Calculated properties

Q: What does DD-r2SCANH with spin-orbit coupling give for Tl2CdSnSe4 (I-42m)?
A: The calculated energy gap is 1.21 eV.
As measured, it has a band gap of 1.39 eV (optical).

Task: estimate the r2SCAN+U result for CaEu3Pt4 intermetallic (Pmm2).
Answer: ΔE(2+ → 3+) 0.31 eV per ion and volume reduction of the trivalent state relative to the divalent state 6.3 %

Q: What does r2SCAN+rVV10 give for calcium carbide (CaC4) (R-3m)?
A: The formation energy from the elements is -0.07 eV atom⁻¹.

Task: estimate the DFT (r2SCAN) result for Re3Pt (P63/mmc).
Answer: mass per unit volume 21.30 g cm⁻³, cohesive energy of the solid 7.34 eV atom⁻¹ and N(E_F) 0.27 per eV per atom

Q: What does DFT (r2SCAN) give for Mg5Tl intermetallic (Cm)?
A: The net magnetization is 0.00 μB per atom.

Q: What does DFT (r2SCAN) give for magnesium copper boride (Mg3CuB4) (P-6m2)?
A: The formation energy from the elements is -0.09 eV atom⁻¹.

Task: estimate the hybrid DFT (HSE06) result for (SCl3)(BCl4) (R3m).
Answer: calculated min. direct gap 3.38 eV

Task: estimate the diffusion Monte Carlo on cohesion (with LDA's fixed nodes, against r2SCAN) result for YScO3 (Pnma).
Answer: DMC correction to E_coh -0.07 eV atom⁻¹

Task: estimate the rev-vdW-DF2 result for lithium tin phosphide (LiSnP) (P63mc).
Answer: net magnetization 0.00 μB per atom

Q: What does r2SCAN+rVV10 give for thallium magnesium trichloride (TlMgCl3) (C2/c) (spin polarization neglected)?
A: The mass per unit volume is 4.46 g cm⁻³ and the cohesive energy of the solid is 3.45 eV atom⁻¹.

Q: What does r2SCAN+D4 give for HSCl (P-4)?
A: The formation energy from the elements is -0.21 eV atom⁻¹.

Q: What does DFT (r2SCAN) give for YbNi2 intermetallic (Fd-3m)?
A: The V/N is 14.6 Å³/atom.
In the lab, it shows a volume of 14.91 Å³/atom (diffraction).